DFT results

crystal  symmetry  system  theory  volume [Å³ per atom]  expt.
Zr3Ta3Al2  R32  -  DFT (r2SCAN)  19.2  -
B19 TiPd  -  -  DFT (r2SCAN)  15.5  TiPd (Pm-3m): volume = 16.08 Å³/atom (diffraction)
MgZnO2  P4/nmm  periodic 2/2 multilayer  DFT (r2SCAN)  9.5  -
Sc2AgCu  Cmcm  -  DFT (r2SCAN)  18.6  -
Hf2Ni8AgHg  Pmn21  periodic 2/2 multilayer  DFT (PBEsol)  12.8  -
WPtRhCo  Ama2  1 + 1 superlattice  SevenNet-0 (machine-learned potential)  14.1  -
HgZn2SeTe2  C222  -  DFT (r2SCAN)  25.9  -
Ir2SnGe  P-6m2  periodic 3/3 multilayer  DFT (PBEsol)  17.7  -